Calculated properties

With HSE06+D3, we obtain for alpha-nitrogen (Pa-3) (under 1 GPa) a density ρ of 1.260 g/cm3 and a mean distance to the closest neighbouring atom of 1.101 Å. In experiments on N2 (solid, Pa-3) at ambient pressure, the density is 1.026 g/cm³ (solid at low temperature).
Calculations on Ag4CaSb2 (R-3m) with PET-OMAD-S (machine-learned potential) yield a softest optical mode frequency at q = 0 (negative if unstable) of 50.36 cm⁻¹.
With HSE06, we obtain for HfAuCu4 (F-43m) (under 8 GPa) a N(E) within ~0.2 eV of EF of 0.386 states/eV per atom.
Calculations on TaPd2Cu (I4/mmm) with r2SCAN yield an intrinsic resistivity at 300 K of 33.6 micro-ohm cm.
With HSE06, we obtain for WTiN (P2/m) (fixed WMoN cell) a computed Eg of 0.00 eV.
Calculations on Li5BrI4 (I4/mmm) with PBEsol yield an elastic stiffness c33 of 40.99 GPa, an elastic stiffness c44 of 15.39 GPa, a Poisson's ratio (Voigt–Reuss–Hill average) of 0.230, a longitudinal sound speed in the polycrystalline material of 3.207 km s⁻¹, a transverse elastic wave velocity in the polycrystal of 1.898 km s⁻¹ and a Debye temperature ΘD from the average sound velocity of 215.0 K.
Calculations on SrCaBr4 (Cmmm) with PET-MAD-S 1.6 (machine-learned potential) yield an E_form of -2.47 eV/atom.
Calculations on MgBi2O6 (C2/m) with HSE06 yield an average electron effective mass of 0.27 mₑ.
Calculations on Ti2V3Ni (R-3m) with PBEsol yield a softest optical mode frequency at q = 0 (negative if unstable) of 154.0 cm⁻¹.
With r2SCAN, we obtain for Hf2V3Pt (R-3m) (under uniaxial strain of +0.75% in the [0001] direction) a length of lattice vector a of 5.068 Å, a c of 13.19 Å, a density ρ of 11.97 g/cm3, a mean distance to the closest neighbouring atom of 2.699 Å, a smallest first-neighbour distance of hafnium of 2.977 Å and a longest Hf–neighbour distance in the first coordination sphere of 3.302 Å.
With LAK, we obtain for In4AlAsSb4 (R3m) a computed Eg of 0.00 eV.
With optB88-vdW, we obtain for SnWS2Se2 (Cm) a N(E) within ~0.2 eV of EF of 0.338 states/eV per atom.
With HSE06, we obtain for Rb4ZnP2 (R-3m) an E_form of -0.40 eV/atom.
With HSE06, we obtain for TaNi6Sn (P4/mmm) (under biaxial strain of +2% in the (110) plane) (remark: without LO-TO splitting) a highest optical phonon frequency at Γ of 253 cm⁻¹.
With r²SCAN+SOC, we obtain for LaRu2B2 (I4/mmm) an E_form of -0.53 eV/atom.
Calculations on TiAl3-type Pd3In with r²SCAN+SOC yield a N(E) within ~0.2 eV of EF of 0.378 states/eV per atom and a Fermi velocity averaged over the Fermi surface of 6.956 10⁵ m/s.
With HSE12, we obtain for SnSi5Ge4 (Imm2) (remark: doubtful) an average electron effective mass of 0.25 mₑ.
Calculations on V2Al3Zn3 (C222) with r2SCAN (remark: doubtful) yield an atomic volume of 14.4 Å³/atom.
With rev-vdW-DF2, we obtain for 2H-tungsten disulfide (under uniaxial strain of +2.25% in the [11-20] direction) (remark: doubtful: two programs disagree under rev-vdW-DF2) a lattice thermal conductivity in the c direction at 300 K of 3.036 W m-1 K-1. Measurements on unstrained WS2 (P63/mmc) find a thermal conductivity of 2.9 W/(m K) (along c, 295 K, frequency-domain thermoreflectance).
Calculations on Hf3Cu2 (I4/mmm) (under 4 GPa) with HSEsol yield a computed Eg of 0.00 eV.
Calculations on Si4Ge3Sn (R3m) with r2SCAN (remark: without LO-TO splitting) yield a highest optical phonon frequency at Γ of 473 cm⁻¹.
Calculations on Mo6IrPt (P4/mmm) with PBEsol yield a N(E) within ~0.2 eV of EF of 0.919 states/eV per atom, a Hill-averaged shear modulus GH of 116.8 GPa, a Young's modulus (Voigt–Reuss–Hill average) of 309.4 GPa, an elastic stiffness c11 of 383.6 GPa, an elastic stiffness c12 of 250.7 GPa and an elastic stiffness c13 of 247.3 GPa.
With BEEF-vdW, we obtain for SrCu (Cmcm) a N(E) within ~0.2 eV of EF of 0.587 states/eV per atom and a Fermi velocity averaged over the Fermi surface of 5.325 10⁵ m/s.
With PET-OMAD-S (machine-learned potential), we obtain for L11 PtCu (R-3m) (remark: without LO-TO splitting) a highest optical phonon frequency at Γ of 238 cm⁻¹.
With r²SCAN+D3(BJ), we obtain for Hf2GeN4 (I-42d) a static dielectric constant of 27.1.
With HSE06, we obtain for Hf2GaN (P63/mmc) (ε = +1.5% along [1-100], all other strain components zero) an E_strain of 3.332 meV/atom and a σ (uniaxial, tension positive) of 4.540 GPa.
Calculations on Bi2TlO4F (C2/m) with r2SCAN yield an E_form of -1.34 eV/atom.
With rVV10, we obtain for CoB (cobalt monoboride) (Pnma) an atomic volume of 7.8 Å³/atom. Experimentally, it has a volume of 7.86 Å³/atom (diffraction).
With MACE-MPA-0 (machine-learned potential), we obtain for YAu (P63/mmc) (remark: without LO-TO splitting) a highest optical phonon frequency at Γ of 130 cm⁻¹.
Calculations on Ga3AlNSbAs2 (Pm) with PET-MAD-S 1.6 (machine-learned potential) yield a compression modulus of 74 GPa.
With r²SCAN+rVV10, we obtain for PdB2O4 (C2/c) an E_form of -1.86 eV/atom.
With CHGNet 0.3.0+D3(BJ) (machine-learned potential), we obtain for SiH3I (Pmn21) (under 3 GPa) an atomic volume of 14.3 Å³/atom. Measurements on SiH3I (P21/c) at ambient pressure find a volume of 19.59 Å³/atom (diffraction).